Computed values

| Formula | Space group | Case | Method | Remark | Result | expt. |
|---|---|---|---|---|---|---|
| SrGe$_{2}$Te$_{3}$ | Immm | - | r²SCAN | - | volume per atom 30.8 Å³/atom | - |
| Mg$_{3}$Y$_{3}$RhAgAu | P$\bar{6}$ | - | PET-MAD-S 1.6 (machine-learned potential) | - | volume per atom 22.5 Å³/atom | - |
| C$_{14}$H$_{24}$Pb$_{2}$ | C2/m | - | r²SCAN+D3(BJ) | - | volume per atom 10.8 Å³/atom | - |
| AgF$_{2}$H | R$\bar{3}$m | - | PBEsol | - | static k value 7.2 | - |
| LaGaAsBi | C222$_{1}$ | - | PET-MAD-S 1.6 (machine-learned potential) | without LO-TO splitting | highest optical phonon frequency at Γ 192 cm^-1 | - |
| LaYSbAs | R3m | - | HSE06 | - | bulk elastic modulus 66 GPa | - |
| NiAu$_{2}$Sn$_{4}$ | C2/m | - | PBEsol | - | average DOS within approximately ±0.2 eV of the Fermi level 0.385 states/eV per atom | - |
| NbNi$_{7}$ | Fm$\bar{3}$m | - | PET-OMat-S (machine-learned potential) | - | formation energy -0.07 eV per atom | - |
| rutile vanadium dioxide | - | -2.25% uniaxial strain parallel to [110] | r²SCAN | - | volume per atom 9.6 Å³/atom | unstrained VO2 (P42/mnm): volume = 9.77 Å³/atom (diffraction) |
| Na$_{3}$VTe$_{4}$ | P$\bar{4}$3m | - | PBEsol | - | elastic stiffness c44 0.43 GPa; Hill-averaged Poisson ratio 0.388 | - |
| NbMo$_{5}$ | Cmmm | - | PET-OMat-S (machine-learned potential) | without LO-TO splitting | highest optical phonon frequency at Γ 255 cm^-1 | - |
| rhombohedral Bi | R-3m | - | PBEsol | - | volume per atom 34.3 Å³/atom | volume = 35.38 Å³/atom (diffraction) |
| InGa$_{4}$AlP$_{6}$ | Pmm2 | - | HSEsol | - | computed smallest valence-to-conduction band gap at the same k-point 2.139 eV; median optical transition energy 5.164 eV | - |
| Zr3PdNi3P4 | Pm | on the lattice of Zr3PdNi3As4 | r²SCAN | - | mean NN distance 2.467 angstrom; P-site bond distance averaged over the first neighbor shell 2.594 angstrom | - |
| Hg$_{2}$GeS$_{4}$ | I$\bar{4}$2m | - | PBEsol | - | formation energy -0.29 eV per atom | - |
| MoTe2F | R-3m | - | r²SCAN | doubtful: a missing or small moment may come from starting with too little spin, or none | volume per atom 23.2 Å³/atom | - |